Simulation summary

rhombohedral ScGeSbTe4 (space group R3m, no. 160), +2% biaxial strain in the (0001) plane
functional: optB88-vdW
remark: doubtful: the gap is so narrow that the bands may be crossed or inverted
theoretical minimum direct band gap: 0.299 eV

rhombohedral MgZnSe2 (space group R3m, no. 160), at 3 GPa
functional: HSE06@PBE
theoretical minimum direct band gap: 2.849 eV

monoclinic SnGeSeTe (space group Pm, no. 6), +5.4% shear strain between [100] and [010]
functional: GW (G0W0@PBEsol)
theoretical minimum direct band gap: 0.836 eV

HfGeSi2O8 (space group P3m1), at 4.5 GPa
functional: GLLB-SC
theoretical minimum direct band gap: 7.919 eV

orthorhombic Hf2SnSiO8 (space group Cmm2, no. 35), +1.5% biaxial strain in the (010) plane, other dimensions held
functional: mBJ
theoretical minimum direct band gap: 3.951 eV

tetragonal Mg5S4Se (space group I-4m2, no. 119)
functional: LAK
theoretical minimum direct band gap: 4.096 eV

tetragonal NaSr2SiI (space group P4mm, no. 99), +6.75% shear strain between [100] and [001]
functional: HSE06
theoretical minimum direct band gap: 0.300 eV

SnSiO4 (space group Cmmm), +4.5% shear strain between [100] and [010]
functional: MS2
theoretical minimum direct band gap: 2.589 eV

trigonal magnesium germanium nitride (space group P3m1, no. 156)
functional: HSE06
theoretical minimum direct band gap: 1.443 eV
experiment: MgGeN2 (Pna21): band gap 4.28 eV (film, optical transmittance)

orthorhombic barium titanate, +2.4% biaxial strain in the (100) plane
functional: GW (G0W0@PBEsol)
theoretical minimum direct band gap: 5.066 eV
experiment: unstrained BaTiO3 (P4mm): smallest direct gap 3.05 eV (298 K, optical absorption)

3R-gallium selenide, +2.4% biaxial strain in the (0001) plane
functional: GW (G0W0@PBE)
theoretical minimum direct band gap: 1.276 eV
experiment: unstrained GaSe (R3m): band gap 2.0 eV

Ta2NbAsO10 (space group Amm2), -1.5% biaxial strain in the (001) plane
functional: HSE06@PBE
theoretical minimum direct band gap: 5.252 eV